MoCo$_3$B$_2$ [P6/mmm, No. 191] by HSE12s (remark: doubtful: a missing or small moment may come from starting with too little spin, or none) => volume 9.2 Å³ per atom
Ru$_3$Rh$_4$Co [Amm2, No. 38] by r²SCAN => volume 13.4 Å³ per atom
BaRhIrSn$_2$ [I$\bar{4}$m2, No. 119] by GGA-PBEsol => volume 23.3 Å³ per atom
Kr [Fm$\bar{3}$m, No. 225], under an applied pressure of 2 GPa by HSE06+D3 => volume 38.0 Å³ per atom
Ba2Ag4InSi3 [P-4m2] by MS-B86bl => volume 23.0 Å³ per atom
Ta$_3$MoCo$_3$Al [P$\bar{6}$m2, No. 187] by PET-OMat-S (machine-learned potential) => volume 14.9 Å³ per atom
CdAl2SiO6 [R3] by MACE-MPA-0 (machine-learned potential) => volume 9.7 Å³ per atom
CoNi$_{12}$Cu$_3$ [P4/mmm, No. 123] by r2SCAN+rVV10 => volume 10.5 Å³ per atom
C$_{34}$H$_{30}$N$_4$S$_2$ [P$\bar{1}$, No. 2] by rVV10 (remark: doubtful: the cell isn't fully relaxed) => volume 9.6 Å³ per atom [observed: volume 10.35 Å³/atom (293 K, diffraction)]
GaBNP [Cmm2, No. 35] by r2SCAN+D3(BJ) => volume 16.3 Å³ per atom
Ta2TiSi3C6 [P3m1], +2% biaxial strain in the (11-20) plane by HSEsol => volume 12.2 Å³ per atom
Sr$_2$CdPBi [P4/mmm, No. 123] by AM05 => volume 32.7 Å³ per atom
In$_2$Al$_4$As$_3$P$_3$ [P3m1, No. 156], (0001) in-plane biaxial strain of -0.75% by r²SCAN => volume 23.1 Å³ per atom
Rh5Al3 [Cmmm], +1% biaxial strain in the (001) plane by r²SCAN => volume 13.7 Å³ per atom
ScSn$_2$TaO$_6$ [P4/mmm, No. 123] by MACE-MPA-0 (machine-learned potential) => volume 13.8 Å³ per atom
Pb$_2$CdS$_3$ [I4/mmm, No. 139], (110) in-plane biaxial strain of +0.5% by GGA-PBEsol => volume 24.2 Å³ per atom
Si-III, uniaxial [110] strain of -1.5% by spline MEAM (force field) => volume 16.9 Å³ per atom [observed: unstrained Si (Ia-3): volume 18.26 Å³/atom (diffraction)]
L12 Pt$_3$Sn [Pm$\bar{3}$m, No. 221], uniaxial [111] strain of +1% by AM05 => volume 16.0 Å³ per atom [observed: unstrained Pt3Sn (Pm-3m): volume 16.00 Å³/atom (diffraction)]
ScGe$_2$SbTe$_5$ [P3m1, No. 156], under an applied pressure of 1 GPa by LDA => volume 27.6 Å³ per atom
CH$_8$N$_4$O$_4$Te [P$\bar{1}$, No. 2] by r2SCAN+D3(BJ) => volume 9.2 Å³ per atom
CoNiCu$_4$Al$_4$ [Cm, No. 8], uniaxial [001] strain of +0.5% by r²SCAN => volume 13.0 Å³ per atom
C$_2$Cl$_4$N$_3$P [Cmcm, No. 63], uniaxial [001] strain of -3% by PET-OMat-S+D3(BJ) (machine-learned potential) => volume 19.0 Å³ per atom
GaBN$_2$ [P3m1, No. 156], (0001) in-plane biaxial strain of -1% by MACE-MPA-0 (machine-learned potential) => volume 8.6 Å³ per atom
VF$_5$ [P4/n, No. 85] by r2SCAN+D3(BJ) => volume 12.9 Å³ per atom [observed: VF5 (Pnma): volume 14.16 Å³/atom (diffraction)]
TaS$_2$ [R$\bar{3}$m, No. 166] by rev-vdW-DF2 => volume 19.3 Å³ per atom [observed: TaS2 (Fmm2): volume 35.06 Å³/atom (diffraction)]
Ba$_2$FeTaO$_6$ [P4/mmm, No. 123], P4/mmm ordering, 67% unlike pairs by r²SCAN (remark: not the ground state) => volume 13.5 Å³ per atom
Ti2VMo2 [R-3m], at 4 GPa by PET-OMAD-S (machine-learned potential) => volume 14.6 Å³ per atom
MgCo$_2$O$_3$ [C2/m, No. 12] by GGA-PBEsol => volume 9.2 Å³ per atom
ZrTaN$_2$ [Pmma, No. 51] by HSEsol+SOC => volume 10.9 Å³ per atom
CO2 [R-3c] by rVV10 => volume 14.0 Å³ per atom [observed: CO2 (Pa-3): volume 14.82 Å³/atom (150 K, diffraction)]
K4Li2AlGaP4 [I222], at 6 GPa by HSE => volume 20.1 Å³ per atom
C$_{12}$H$_{12}$S$_4$ [P2$_1$/c, No. 14], under an applied pressure of 8 GPa by r2SCAN+D3(BJ) => volume 7.9 Å³ per atom [observed: C12H12S4 (P21/c) at ambient pressure: volume 10.66 Å³/atom (296 K, diffraction)]